Computed values

Formula & Space group & System & Method & Average volume per atom [Å³/atom] & measured \\
\hline
orthorhombic Ni$_5$PdGe$_2$Si & Amm2, #38 & at 3 GPa & PET-OMat-S (machine-learned potential) & 12.2 & - \\
Y4Sb2Te3 & P-43m & - & r2SCAN meta-GGA & 41.1 & - \\
PtSi & P213 & - & PET-MAD-S 1.6 (machine-learned potential) & 14.9 & PtSi (Pnma): volume 14.95 Å³/atom (diffraction) \\
trigonal GaInAsSb & P3m1, #156 & - & r2SCAN meta-GGA & 28.7 & - \\
cubic Sr$_7$CaSn$_8$O$_{24}$ & Pm-3m, #221 & - & GGA-PBE & 13.8 & - \\
orthorhombic Ti$_2$MoNbRu$_4$ & Pmmm, #47 & (100) in-plane biaxial strain of -2.4% & PET-MAD-S 1.6 (machine-learned potential) & 14.6 & - \\
skutterudite IrSb$_3$ & - & [111] axis strained uniaxially by -0.8% & MACE-MPA-0+D3(BJ) (machine-learned potential) & 25.0 & unstrained IrSb3 (Im-3): volume 24.73 Å³/atom (diffraction) \\
hexagonal In$_3$I$_2$Br & P-6m2, #187 & - & MS2 & 39.1 & - \\
orthorhombic MgZnO$_2$ & Pmc2$_1$, #26 & [100] axis strained uniaxially by +2% & rigid-ion Morse (force field) & 11.9 & - \\
rhombohedral Ni$_3$PSn$_2$Cl & R3m, #160 & [11-20] axis strained uniaxially by -2% & PET-OMat-S (machine-learned potential) & 16.7 & - \\
hexagonal Ba$_2$H$_3$NO$_6$ & P-62m, #189 & (0001) in-plane biaxial strain of +3.6% & SevenNet-0 (machine-learned potential) & 14.6 & unstrained Ba2H3NO6 (P-62m): volume 13.09 Å³/atom (150 K, diffraction) \\
rhombohedral Ga$_5$P$_3$As$_2$ & R3m, #160 & - & PET-MAD-S 1.6 (machine-learned potential) & 21.2 & - \\